Task: estimate the DFT (r2SCAN) result for trigonal PbTh<sub>2</sub>O<sub>4</sub>F<sub>2</sub> (P-3m1).
Answer: cell volume per atom 15 Å^3/atom

Q: What does DFT (r2SCAN) give for orthorhombic KGaH<sub>2</sub> (Cmcm)?
A: The cell volume per atom is 18 Å^3/atom.

Task: estimate the DFT (r2SCAN) result for cubic Hf<sub>2</sub>OsZn (Fm-3m).
Answer: cell volume per atom 18 Å^3/atom

Q: What does DFT (r2SCAN) give for Ra5SbSe4 (C2/m)?
A: The cell volume per atom is 41 Å^3/atom.

Task: estimate the r2SCAN+U result for rhombohedral Mn<sub>15</sub>CrO<sub>24</sub> (R-3).
Answer: cell volume per atom 11 Å^3/atom

Task: estimate the r2SCAN+U result for orthorhombic Cr<sub>2</sub>O<sub>3</sub> (Fddd).
Answer: cell volume per atom 10 Å^3/atom
Measurements on Cr2O3 (R-3c) find a volume of 9.64 Å³/atom (diffraction).

Task: estimate the DFT (r2SCAN) result for BaTcP (P4/nmm).
Answer: cell volume per atom 28 Å^3/atom

Task: estimate the r2SCAN+D4 result for rhombohedral Li<sub>3</sub>IrTe<sub>6</sub> (R-3m).
Answer: cell volume per atom 26 Å^3/atom